DFT results

Crystal & Symmetry & System & Functional & Remark & Result & measured \\
\hline
dicalcium cuprate (Ca$_{2}$CuO$_{3}$) & Immm, no. 71 & - & MS2 & - & density of states within about 0.2 eV of the Fermi level 0.116 states/eV per atom & - \\
Ca$_{5}$Se$_{4}$Te & I4/m, no. 87 & -2% (001) biaxial strain & r²SCAN+D3(BJ)-ATM & - & lowest optical phonon at the zone centre (negative if imaginary) 76.94 cm⁻¹; mean electronic relative permittivity 5.387; long-wavelength refractive index (mean over directions) 2.321; birefringence (extraordinary less ordinary index) -0.015 & - \\
Y$_{4}$Cu$_{2}$LiAgC$_{2}$ & I4/mmm, no. 139 & - & BEEF-vdW & - & volume 19.3 Å³ per atom & - \\
thortveitite-type indium digermanate & C2/m, no. 12 & +1.5% (001) biaxial strain, out-of-plane dimension fixed & GGA-PBEsol & - & energy relative to the unstrained cell 5.563 meV/atom; mean in-plane stress, positive in tension 4.428 GPa & - \\
Ba$_{4}$Cu & Pm$\bar{3}$m, no. 221 & at the lattice parameters of Ba$_{4}$Pt & LDA & - & calculated band gap 0.00 eV & - \\
La$_{2}$Pd$_{2}$GeAs & P$\bar{6}$m2, no. 187 & under 2 GPa & r²SCAN & - & change in volume -2.072 % & - \\
ε-tricobalt nitride & - & uniaxial strain ε = -0.75% along [0001] & HSE06 & - & calculated band gap 0.00 eV & - \\
IrGaGe & F$\bar{4}$3m, no. 216 & - & HISS & - & volume 16.7 Å³ per atom & - \\
ruthenium monosilicide (RuSi) & Pnma, no. 62 & at the lattice parameters of PtSi & HISS & - & calculated band gap 0.00 eV & unstrained RuSi (P213): band gap 0.26 eV (electrical transport) \\
Y$_{2}$ScInN$_{4}$ & P4/mmm, no. 123 & -1.5% (001) biaxial strain, out-of-plane dimension fixed & GGA-PBEsol & without LO-TO splitting & highest zone-center phonon 494 cm⁻¹ & - \\
diindium sulfide (In$_{2}$S) & Cmcm, no. 63 & - & PET-OMat-S (machine-learned potential) & - & volume 26.2 Å³ per atom & - \\
Ca$_{2}$ZnO$_{2}$ClBr & I4mm, no. 107 & - & SevenNet-l3i5+D3(BJ) (machine-learned potential) & - & lowest optical phonon at the zone centre (negative if imaginary) 84.95 cm⁻¹ & - \\
Rb$_{4}$HClBr$_{2}$ & P2/m, no. 10 & uniaxial strain ε = -1% along [001] & CHGNet 0.3.0+D3(BJ) (machine-learned potential) & - & lowest optical phonon at the zone centre (negative if imaginary) 33.69 cm⁻¹ & - \\
La$_{2}$AgC & R$\bar{3}$m, no. 166 & - & MACE-MPA-0 (machine-learned potential) & - & elastic constant C44 22.31 GPa; Poisson's ratio (Hill average) 0.320; longitudinal speed of sound in a polycrystal 3.105 km/s; transverse speed of sound in a polycrystal 1.599 km/s; elastic Debye temperature 182.4 K & - \\
Ga$_{3}$PSb$_{2}$ & Pmm2, no. 25 & - & r²SCAN & - & formation energy -0.27 eV per atom & - \\
TaNbMo$_{2}$ & F$\bar{4}$3m, no. 216 & - & HSE06 & doubtful: it includes the strain energy of another functional's geometry & formation energy -0.09 eV per atom & - \\
BaCaAg$_{4}$Sn$_{4}$ & Cmmm, no. 65 & - & GGA-PBEsol & - & volume 25.0 Å³ per atom & - \\
BaLaAgS$_{3}$ & Cmcm, no. 63 & uniaxial strain ε = -1.5% along [001] & DD-RSH-CAM & - & calculated band gap 3.21 eV & - \\
MgRu2Al3 & P4/mmm & - & GGA-PBEsol & - & lowest optical phonon at the zone centre (negative if imaginary) 115.1 cm⁻¹ & - \\
In2GaBP4 & Pmm2 & - & r²SCAN+D4 & - & calculated band gap 0.75 eV & - \\
Nb$_{4}$N$_{5}$ & I4/m, no. 87 & uniaxial strain ε = +0.75% along [100] & GGA-PBEsol & - & calculated band gap 0.00 eV & - \\
Na$_{2}$LaBiS$_{4}$ & P2/m, no. 10 & - & r²SCAN & - & lowest optical phonon at the zone centre (negative if imaginary) 39.86 cm⁻¹; mean electronic relative permittivity 5.969; long-wavelength refractive index (mean over directions) 2.443 & - \\
TiCoPtGa & I$\bar{4}$m2, no. 119 & under 4 GPa & LAK & - & density of states within about 0.2 eV of the Fermi level 0.185 states/eV per atom; mean Fermi velocity 3.355 10⁵ m/s & - \\
Hf$_{3}$ZrCN$_{3}$ & I4mm, no. 107 & - & GGA-PBEsol & - & bulk modulus 271 GPa & - \\